Calculated properties

ordered Ba0.8Sr0.2O in I4/m (+3.38% shear deformation between [110] and [001]) was studied in MACE-MPA-0 (machine-learned potential), where its strain energy per atom equals 2.621 meV atom⁻¹ and its shearing stress (τ) equals 1.185 GPa.

KLiSn2Br6 in R3 was studied in GGA-PBEsol, where its second-order elastic constant C44 equals 8.03 GPa.

Pb2CuZnO4 in P4/mmm was studied in GGA-PBEsol, where its electronic density of states near the Fermi level (within about 0.2 eV) equals 0.106 states/eV per atom.

Within HSE, In4Si3GeO14 in Pm is found to have a calculated band gap E_g of 3.91 eV.

TlPS2Se2 in P1 was studied in r²SCAN, where its E_f equals -0.24 eV/atom.

MgHg2ZnS4 in R3m was studied in HSE, where its volume per atom equals 23.6 Å^3/atom.

Within r²SCAN, Cu2La2Sb2N in I4/mmm is found to have an electronic density of states near the Fermi level (within about 0.2 eV) of 0.656 states/eV per atom.

Within r²SCAN+D3(BJ)-ATM, WZr4TiN6 in P4mm is found to have a volume per atom of 11.3 Å^3/atom.

Within WC, Sr4SnTe5 in I4/mmm (+1.5% uniaxial strain along [001]) is found to have a volume per atom of 35.8 Å^3/atom.

Within PET-MAD-S 1.6 (machine-learned potential), RaAlInTe4 in I222 (+1.2% uniaxial strain along [100]) (remark: without LO-TO splitting) is found to have an ω_max(Γ) of 301 cm-1.

Hf3MoRu2 in P4/mmm was studied in HSE, where its electronic density of states near the Fermi level (within about 0.2 eV) equals 0.555 states/eV per atom, its modulus of rigidity (Hill average) equals 89.75 GPa, its Hill-averaged Young's modulus equals 233.7 GPa, its second-order elastic constant C11 equals 320.6 GPa, its second-order elastic constant C12 equals 169.4 GPa and its second-order elastic constant C13 equals 108.6 GPa.

In7As2Sb5 in R3m was studied in HSE, where its E_f equals -0.25 eV/atom.

ordered Hf0.5Ti0.5S2 in P-3m1 ((0001) in-plane biaxial strain of +3.6%, no out-of-plane cell relaxation) was studied in r²SCAN0, where its calculated band gap E_g equals 2.04 eV.

Within GGA-PBEsol, YAlGe in P-6m2 is found to have a calculated band gap E_g of 0.00 eV.

Measurements on LaCo2P2 (I4/mmm) find an ordered moment of 0.44 μB (for Co, by neutron diffraction, on a polycrystal). ThCr2Si2-type LaCo2P2 (at p = 4 GPa) was studied in HSE, where its electronic density of states near the Fermi level (within about 0.2 eV) equals 0.419 states/eV per atom, its spin polarization near E_F equals 12.29 % and its maximum local spin moment equals 0.886 μ_B.

Within HSE, LiTaIrAl in F-43m (+3% biaxial strain parallel to (001)) is found to have a calculated band gap E_g of 0.85 eV.